Calculated properties

Al2AsGa3Sb4 (R3m), ε_[0001] = -2.4%, uniaxial / HSE06 / computed smallest direct gap: 0.221 eV / energy relative to the unstrained cell: 5.426 meV/atom / uniaxial stress, positive in tension: -2.584 GPa
AlAs2B (P-4m2) / r²SCAN / hole mass (harmonic mean over directions): 0.232 m_e
Ti2VC (P63/mmc) / PBEsol (remark: without LO-TO splitting) / highest zone-center phonon: 643 cm⁻¹
Fr2I5MoO (I4mm) / PBEsol (remark: not the ground state; doubtful: the gap is so narrow that the bands may be inverted) / hole mass (harmonic mean over directions): 2.130 m_e
As2Ga4PSb (I-4) / PBEsol / hole mass (harmonic mean over directions): 0.080 m_e / shear modulus (Hill average): 41.47 GPa / Young's modulus (Hill average): 103.2 GPa / elastic constant C11: 106.2 GPa / elastic constant C12: 47.64 GPa
K4O3Pd2S3 (Cm) / r²SCAN / formation energy: -0.81 eV per atom
CsCuK4O2S (P4/mmm) / MS-B86bl / formation energy: -0.98 eV per atom
TiCoGe (P-62m), +2.4% biaxial strain in the (0001) plane / BEEF-vdW / magnetic moment: 0.19 μB per atom
Cd3STe4Zn2 (Cm), (010) in-plane biaxial strain of -3.6%, no out-of-plane cell relaxation / HSE06 / computed band gap: 1.88 eV
Au2Cu2O4PbSn (C2) / PBEsol (remark: without LO-TO splitting) / highest zone-center phonon: 567 cm⁻¹
S2Sb2Te (R3m) / HSE06+D3(BJ) / computed band gap: 0.86 eV
B19 TiPt (Pmma) / PET-OMat-S (machine-learned potential) / volume: 15.7 Å³ per atom; vs measured: TiPt (Pm-3m): volume 16.26 Å³/atom (diffraction)
Hf3NbCN3 (Immm) / PBEsol / lowest optical phonon at the zone centre (negative if imaginary): 116.3 cm⁻¹ / electron-phonon coupling constant λ: 0.706 / electrons' mean free path at 300 K: 5.146 nm
GeSi3 (P-4m2), +1.6% uniaxial strain along [100] / GFN1-xTB (tight binding) / energy relative to the unstrained cell: 1.995 meV/atom / uniaxial stress, positive in tension: 1.756 GPa
Al2Co3In (P4/mmm) / LDA / volume: 12.0 Å³ per atom
InGaAl4N6 (P3m1) / PBEsol / hole mass (harmonic mean over directions): 0.764 m_e / shear modulus (Hill average): 98.04 GPa / Young's modulus (Hill average): 249.8 GPa / elastic constant C11: 326.3 GPa / elastic constant C12: 122.2 GPa
Cs2I2KNaO (Immm), (001) plane strained biaxially by -1.2% / r²SCAN / longest distance from O to its first shell of neighbours: 2.393 Å / strain normal to the (001) plane: 0.452 %
Br3Cs2IRb2 (Cmmm) / PBEsol / shear modulus (Hill average): 5.77 GPa / Young's modulus (Hill average): 14.97 GPa / highest zone-centre vibration of the computed cell: 91.40 cm⁻¹ / energy of mixing from Rb4Br3I and Cs4Br3I in the Cmmm structure: 5.440 meV/atom / Poisson's ratio (Hill average): 0.298 / longitudinal speed of sound in a polycrystal: 2.342 km/s
CaGe (Cmcm) / LDA / volume: 23.2 Å³ per atom
CoSc2 (I4/mcm) / PBEsol / volume: 17.8 Å³ per atom; vs measured: volume 19.04 Å³/atom (diffraction)
half-Heusler BiPdSc (F-43m) / PET-OMat-S (machine-learned potential) / formation energy: -0.79 eV per atom
AuRh3 (P-6m2) / rSCAN / density of states within about 0.2 eV of the Fermi level: 1.641 states/eV per atom / mean Fermi velocity: 2.950 10⁵ m/s
Sc2SbSe (P4/mmm) / MACE-MPA-0 (machine-learned potential) (remark: without LO-TO splitting) / highest zone-center phonon: 235 cm⁻¹
TaHfMoS6 (P3m1), on the lattice of TaTiMoS6 / r²SCAN+D3(BJ) (remark: without LO-TO splitting) / highest zone-center phonon: 451 cm⁻¹